Computed values

According to PBEsol+SOC, CsUZrTe5 (Pmma) (+1.5% shear strain between [001] and [010]) (remark: doubtful) has a magnetic moment of 0.17 μ_B/atom.
At the PBEsol level, Ca8Te3SeF8 (C2/m) (with the lattice vectors of Ca8Te3SeH8) shows a theoretical bandgap of 1.87 eV.
At the LC-ωPBE level, 6H-Ta2Ba4O9 (P63/m) (+2.4% uniaxial deformation along [1-100]) shows a theoretical smallest direct gap of 11.04 eV.
At the PBEsol+DMFT level, Ga2CuIr2CrTi2 (P-4m2) (+0.5% uniaxial deformation along [100]) shows a theoretical bandgap of 0.00 eV.
According to PBEsol, CaScAu2Ge2 (P-3m1) has a DOS near EF (about ±0.2 eV) of 0.395 states/eV per atom.
At the HSE06 level, Pb3ZnS4 (Pmn21) shows a theoretical bandgap of 1.65 eV.
According to HSE06, NbC (Immm) has an average volume per atom of 11.0 Å³ per atom. Experimentally, NbC (Fm-3m) has a volume of 11.16 Å³/atom (diffraction).
At the MACE-MPA-0 (machine-learned potential) level, PtCu6In (P-6m2) (at 5 GPa) shows an average volume per atom of 13.1 Å³ per atom.
According to PBEsol, ordered Sn0.75Ge0.25Se (P2/c) has a ΔEf of -0.39 eV atom⁻¹.
According to MACE-MPA-0 (machine-learned potential), CdLaSbS (R-3m) has a ΔEf of -1.16 eV atom⁻¹.
According to vdW-DF-cx, Al4PtCo2 (Imm2) (remark: doubtful: it includes the strain energy of another functional's geometry) has a ΔEf of -0.40 eV atom⁻¹.
At the TM level, Pt2VTa5 (P-4m2) (ferromagnetic (100) sheets with alternating magnetization) shows a magnetic moment of 0.00 μ_B/atom.
According to optPBE-vdW, LiSeAsTe (Cm) (remark: without LO-TO splitting) has a highest Γ-point phonon frequency of 285 cm^-1.
At the PBEsol level, Ag2SrGeS4 (Pmn21) (biaxial ε∥ = +3%, (100) plane) shows a me* of 0.20 m0.
At the PBEsol level, Sn4Ru3 (R-3m) shows a DOS near EF (about ±0.2 eV) of 0.576 states/eV per atom, a modulus of rigidity (Hill average) of 52.24 GPa, a VRH-averaged elastic modulus E of 140.7 GPa, a C11 of 228.4 GPa, a C12 of 112.6 GPa and a C13 of 116.7 GPa.
According to optB86b-vdW, CdGaFe6 (P4/mmm) (remark: doubtful: it includes the strain energy of another functional's geometry) has a ΔEf of 0.10 eV atom⁻¹.